crystal & space group & case & experiment & method & remark & result \\
\hline
tetragonal Sr$_{2}$HfPbSe$_{6}$ & #99 & - & - & HSE06 & doubtful: it includes the strain energy of another functional's geometry & enthalpy of formation -1.11 eV per atom \\
tetragonal ScFeBC & #129 & - & - & PBEsol & - & calculated density 4.862 g/cm^3; mean distance to the closest neighbouring atom 1.824 Å; unit cell dimension a 3.308 Å; lattice parameter c 7.716 Å; mean distance between the scandium site and the 5 closest atoms 2.316 Å \\
C6H2F4 & P21/c & - & - & DD-RSH-CAM & - & theoretical band gap 7.31 eV \\
rhombohedral Li$_{3}$TaSSe$_{3}$ & #160 & - & - & SevenNet-0 (machine-learned potential) & - & bulk elastic modulus 13 GPa \\
triclinic C$_{4}$H$_{12}$F$_{4}$O$_{2}$Se$_{2}$Sn$_{2}$ & #2 & under 2 GPa & - & HSE06+BSE & - & binding energy of the lowest zero-momentum exciton 1.211 eV; E$_{opt}$ (first bright exciton) 3.653 eV; refractive index n at 589 nm with electron-hole interaction 2.037 \\
triclinic C$_{10}$H$_{16}$N$_{2}$O$_{2}$ & #2 & under 1.5 GPa & C10H16N2O2 (P-1) at ambient pressure: volume 8.25 Å³/atom (150 K, diffraction) & r²SCAN+D3(BJ) & - & V/N 7.3 Å³ per atom \\
monoclinic HfZr$_{2}$STe$_{5}$ & #8 & (001) biaxial strain, ε = +0.5% & - & LDA & - & electronic density of states near the Fermi level (within about 0.2 eV) 0.243 states/eV per atom \\
C27H22N2O & P-1 & at 2 GPa & C27H22N2O (P-1): a = 7.498, b = 10.505, c = 12.782 Å (single crystal, 110 K, single-crystal X-ray diffraction, on the paper's own axes) & rVV10 & - & unit cell dimension a 6.955 Å; lattice constant b 10.11 Å; lattice parameter c 12.49 Å; calculated density 1.550 g/cm^3; mean distance to the closest neighbouring atom 1.149 Å; minimum first-shell coordination distance d$_{min}$ of C 1.081 Å \\
rhombohedral LiFeSn$_{2}$O$_{6}$ & #146 & spin-parallel state & - & PBEsol+U & - & V/N 11.1 Å³ per atom \\
AgCu2AsSe3S & Cm & - & - & MACE-MPA-0 (machine-learned potential) & - & V/N 22.6 Å³ per atom \\
orthorhombic Na$_{3}$NbS$_{2}$Se$_{2}$ & #35 & - & - & HSE06 & - & enthalpy of formation -1.14 eV per atom \\
tetragonal calcium carbide & #139 & under 2 GPa & - & HSE06 & - & theoretical smallest valence-to-conduction band gap at the same k-point 3.546 eV \\
HfRhSn & Pnma & - & - & HISS & - & V/N 18.9 Å³ per atom \\
Mg2OsGa3 & R-3m & - & - & r²SCAN+rVV10 & - & electronic density of states near the Fermi level (within about 0.4 eV) 0.366 states/eV per atom \\
tetragonal WRhNi$_{2}$ & #139 & -1.5% equibiaxial strain in (100), other strain components zero & - & HSE06 & - & electronic density of states near the Fermi level (within about 0.2 eV) 0.449 states/eV per atom; mean Fermi velocity ⟨v$_{F}$⟩ 4.978 10⁵ m/s \\
tetragonal MgZnO$_{2}$ & #122 & (001) biaxial strain, ε = +1.5% & Mg0.5Zn0.5O (alloy): band gap 4.5 eV (film) & DD-RSH-CAM & - & theoretical band gap 5.26 eV \\
monoclinic MgCdZn$_{4}$Te$_{6}$ & #8 & - & - & r2SCAN & - & hole effective mass (harmonic mean over directions) 0.312 m_e \\
C14 TiCr$_{2}$ & #194 & under 9 GPa & - & HSE06 & - & theoretical band gap 0.00 eV \\
Mn2As2O7 & C2/m & spins alternating (100) planes & - & r2SCAN & - & net magnetization 0.00 μB/atom \\
rhombohedral CdHg$_{3}$S$_{3}$Te & #160 & - & - & PBEsol & - & arithmetic mean of the Voigt and Reuss shear moduli 14.45 GPa; polycrystalline Young's modulus (Hill) 39.77 GPa; stiffness matrix element C11 76.06 GPa; stiffness matrix element C12 42.73 GPa; stiffness matrix element C13 40.50 GPa; stiffness matrix element C33 84.48 GPa \\
Hf6GeSi & Pm-3 & - & - & r²SCAN+rVV10 & - & electronic density of states near the Fermi level (within about 0.2 eV) 1.078 states/eV per atom \\
hexagonal LuAgSi & #189 & - & - & SCAN & doubtful: it includes the strain energy of another functional's geometry & enthalpy of formation -0.59 eV per atom \\
rhombohedral Ta$_{3}$Ru$_{2}$ & #166 & - & - & PBEsol & without LO-TO splitting & highest-frequency Γ mode without LO–TO splitting 209 cm^-1 \\
cubic Hf$_{4}$Ir$_{3}$RhPt$_{4}$Zn$_{4}$ & #215 & - & - & SCAN+rVV10 & - & V/N 15.3 Å³ per atom \\
tetragonal Al$_{2}$B$_{3}$N$_{5}$ & #119 & - & - & SCAN+rVV10 & - & V/N 7.5 Å³ per atom \\
tetragonal Zn$_{2}$VSe$_{4}$ & #82 & (001) biaxial strain, ε = +1.2% & - & r2SCAN & - & unit cell dimension a 5.642 Å; lattice parameter c 10.79 Å; calculated density 4.812 g/cm^3; mean distance to the closest neighbouring atom 2.387 Å; minimum first-shell coordination distance d$_{min}$ of V 2.357 Å; maximum distance from V to its first-shell neighbors 2.357 Å \\
tetragonal SrAg$_{2}$Si$_{2}$ & #139 & - & a = 4.383, c = 10.464 Å (X-ray powder diffraction), density 5.94 g/cm³ (ThCr2Si2 type, X-ray density, X-ray diffraction) & r2SCAN & - & unit cell dimension a 4.390 Å; lattice parameter c 10.48 Å; calculated density 5.913 g/cm^3; mean distance to the closest neighbouring atom 2.646 Å; minimum first-shell coordination distance d$_{min}$ of Ag 2.635 Å; maximum distance from Ag to its first-shell neighbors 2.635 Å \\
monoclinic TaTiVWS$_{8}$ & #10 & - & - & vdW-DF2 & - & electronic density of states near the Fermi level (within about 0.4 eV) 0.541 states/eV per atom; electron spin polarization in an energy window around E$_{F}$ 21.75 %; highest spin magnetic moment among all atomic sites 1.408 μ_B \\
orthorhombic TaCrIrNi & #47 & - & - & LDA & - & longitudinal wave velocity of the polycrystalline aggregate 5.575 km s⁻¹; shear sound speed (polycrystalline) 3.008 km s⁻¹; Θ$_{D}$ (elastic) 426.2 K \\
trigonal PbCd$_{2}$S$_{3}$ & #156 & at the lattice parameters of PbCd$_{2}$Se$_{3}$ & - & HSE06 & - & theoretical smallest valence-to-conduction band gap at the same k-point 1.856 eV \\
triclinic C$_{15}$H$_{26}$O$_{3}$S & #1 & under 1 GPa & - & HSE06+D3(BJ) & doubtful: the cell may not be fully relaxed & theoretical smallest valence-to-conduction band gap at the same k-point 5.822 eV; hole effective mass (harmonic mean over directions) 3.809 m_e \\
monoclinic gallium(III) sulfide & #8 & uniaxial [001] strain of -0.8% & - & MACE-MPA-0 (machine-learned potential) & - & total energy per atom referenced to zero strain 0.173 meV/atom; uniaxial stress (tension positive) -0.278 GPa \\